First-principles data

formula	symmetry	system	theory	density of states within about 0.4 eV of the Fermi energy [states/eV per atom]	largest atomic spin magnetic moment [μ_B]	elastic strain energy [meV per atom]	average in-plane normal stress (+ tensile, − compressive) [GPa]	observed
CuMnSb	I-4m2	+0.75% biaxial strain in the (110) plane	DFT-PBEsol	0.402	3.742	0.386	0.674	unstrained CuMnSb (F-43m): ordered moment = 3.8 μB (single crystal, for Mn, single-crystal neutron diffraction at low temperature)